Simulation summary

## manganese dioxide [No. 102], -1% biaxial strain in the (001) plane
PBE results
hole mass (harmonic mean over directions): 2.132 m_e
largest spin moment on one atom: 2.509 μB
energy relative to the unstrained cell: 2.407 meV/atom
mean in-plane stress, positive in tension: -3.786 GPa
lab value: unstrained MnO2 (rutile, P42/mnm): ordered moment = 2.34 μB (for Mn, neutron scattering)

## Pb<sub>3</sub>S<sub>2</sub>Se [No. 157]
LDA results
hole mass (harmonic mean over directions): 0.209 m_e

## SnBiInTe4, sheet
LDA results
remark: doubtful: the gap is so narrow that the bands may be inverted
hole mass (harmonic mean over directions): 0.220 m_e

## ScInAlN3 [P-3m1]
PBE results
hole mass (harmonic mean over directions): 0.675 m_e
shear modulus (Hill average): 123.8 GPa
Young's modulus (Hill average): 307.3 GPa
elastic constant C11: 379.0 GPa
elastic constant C12: 124.5 GPa